Benchmark for RbAg5S3 (P-62c)

Volume: calculated: r2SCAN 23.59 Å³/atom | lab: 22.70 Å³/atom (296 K, diffraction)